Computed values

Formula & Space group & System & Functional & Remark & Mean atomic volume [Å^3/atom] & lab value \\
\hline
TiPtNiAl & #216 & - & r2SCAN & - & 14 & - \\
NbCo₅ & #189 & - & PET-OMat-S (machine-learned potential) & - & 12 & - \\
Mg₂NbZn₃ & #123 & - & r2SCAN & - & 17 & - \\
In₃GaSe₄ & #160 & (0001) biaxial strain, ε = +3% & PET-OMAD-S+D3(BJ) (machine-learned potential) & - & 27 & - \\
CdMg4S4Se & I-4m2 & - & r2SCAN+D4 & - & 24 & - \\
Ba₄LiZn & #123 & - & PBEsol & - & 43 & - \\
ZrPd5 & Cmmm & - & PET-OMat-S (machine-learned potential) & - & 16 & - \\
scandium oxysulphide & #164 & -4.5% [0001] uniaxial strain & N12 & - & 13 & unstrained Sc2O2S (P63/mmc): volume 13.43 Å³/atom (diffraction) \\
NbCdI₄ & #12 & - & HSE06+D3(BJ) & doubtful: the cells may be in different spin or electronic states, so their differences needn't come from the stated change & 31 & - \\
Cd₅Se₄Te & #160 & - & PET-OMAD-S (machine-learned potential) & - & 29 & - \\
K₃Mg₂BiO₆ & #12 & - & r2SCAN & - & 14 & - \\
Co₄PdPt₃ & #139 & - & HSEsol & doubtful: it relaxed to a cell whose proportions differ from the given one's by over 8% & 14 & - \\